DFT results

Ge-III, +1% biaxial strain parallel to (001); DFT-PBEsol; mean atomic volume 20.7 Å³/atom [experimental value: unstrained Ge (P43212): volume 20.45 Å³/atom (diffraction)]
CoSn4 [P4/nbm, #125]; DFT-PBEsol; mean atomic volume 21.6 Å³/atom
NiTaF6 [P4/mmm, #123], ordering with P4/mmm symmetry, 67% of pairs unlike; PBEsol+U (remark: doubtful); mean atomic volume 15.9 Å³/atom
ZnHfO3 [R-3, #148]; DFT-PBEsol; mean atomic volume 11.4 Å³/atom